DFT results

Mg11V10O21 (space group C2/m) by r2SCAN → average volume per atom 9.6 Å³/atom
CsSeS (space group P-1) by r²SCAN+rVV10 → average volume per atom 35.2 Å³/atom
Na2NiRh3Si4 (space group Pmm2) by r²SCAN+rVV10 → volumetric mass density 5.52 g/cm3, energy relative to competing phases 150 meV/atom, cohesive energy per atom 4.86 eV atom⁻¹, DOS at the Fermi level 0.52 per eV per atom
CsW3Te3 (space group P63/m), (21-30) surface by r²SCAN+rVV10 → surface energy 0.32 J m⁻²
YMgAlGeO6 (space group C2), (100) facet by r2SCAN → surface energy 2.98 J m⁻²
ordered SnTe0.25S0.75 (space group R3), (11-20) facet by r²SCAN+rVV10 → surface energy 0.33 J m⁻²
Y3TaN4 (space group Cmmm) by r2SCAN → G 151 GPa, Young's modulus 365 GPa
SrLaN3 (space group C2/m) by r2SCAN → average volume per atom 17.0 Å³/atom
CaOs2Ge2 (space group I4/mmm) by r2SCAN → G 59 GPa, Young's modulus 155 GPa
Zr2Ge3Te (space group Cmcm) by r2SCAN → G 43 GPa, Young's modulus 100 GPa
Y2GaSn (space group P2_1/m) by PBEsol → average energy of a set of vacancies 2.21 eV
Li2MgAl4Te8 (space group P-4) by r²SCAN+rVV10 → total magnetic moment per atom 0.00 μB/atom
ordered Hf0.5Zr0.5O2 (space group Pc), (11-1) facet by r2SCAN → surface energy 1.41 J m⁻²
hexagonal PtPb, (10-10) facet by r2SCAN (remark: on (10−10), nearest to Pb and Pt) → dissociation barrier of adsorbed H2S (r2SCAN) 0.24 eV, r2SCAN transition-state energy for H2S dissociation -0.02 eV, E_FS(H2S dissociation, adjacent fragments, r²SCAN) -0.67 eV
Sc3ZrRh4SbTe3 (space group P-43m), hydrogen in an interstitial position (H_i) by the study of a defect (r²SCAN, against HSE06's band edges) → ΔH_f of the defect at E_F = E_VBM + E_g/2 in its most favorable growth limit 1.77 eV
Bi2O3 (space group P-43n) by r2SCAN → average volume per atom 17.7 Å³/atom [experiment: Bi2O3 (P-421c): volume 16.91 Å³/atom (diffraction)]
CsTa12W14Sb4 (space group P4/mmm) by r2SCAN → G 49 GPa, Young's modulus 127 GPa
V8CoAl (space group P4/mmm) by r2SCAN → average volume per atom 13.4 Å³/atom
LiCuZnAl2Se2S3 (space group C222_1) by r2SCAN → bulk modulus 64 GPa
Li2Mg2GeTe (space group R-3m) by r²SCAN+rVV10 → ΔH_f -0.70 eV atom⁻¹
Ni8GaAl (space group R-3m), interstitial H by r2SCAN → interstitial hydrogen binding energy 0.18 eV, volume change on inserting one H atom 2.2 Å^3, change in total magnetization of the cell upon insertion of one H atom -0.94 μB, decrease in total magnetic moment on adding one H atom 0.94 μB
SnHPO3 (space group Cc) by HSE06 → calculated VBM–CBM gap 4.41 eV
ZnGaSnAs3 (space group Imm2), (010) facet by r²SCAN+rVV10 → surface energy 0.85 J m⁻²
BSe (space group R3m) by r²SCAN+rVV10 → calculated VBM–CBM gap 2.03 eV
Li3YPt2In2 (space group R-3m) by r2SCAN → average volume per atom 18.8 Å³/atom
delafossite AgNiO2 (space group R-3m) by r2SCAN → average volume per atom 11.3 Å³/atom [experiment: volume 11.45 Å³/atom (diffraction)]
Cs3SbS4 (space group Pnma), (110) facet by r²SCAN+rVV10 → surface energy 0.28 J m⁻²
GdTiSiO5 (space group P-1) by r²SCAN+U → bulk modulus 146 GPa
TiNb3Al8 (space group P4/mmm) by r2SCAN (remark: the magnetic order is undecided) → total magnetic moment per atom 0.00 μB/atom
Ba2PdO2N (space group Immm) by r2SCAN → average volume per atom 17.7 Å³/atom
AgNbO2F2 (space group Cmmm) by r2SCAN → G 22 GPa, Young's modulus 62 GPa
LaDyAl2O6 (space group Pmn2_1) by r2SCAN → G 124 GPa, Young's modulus 308 GPa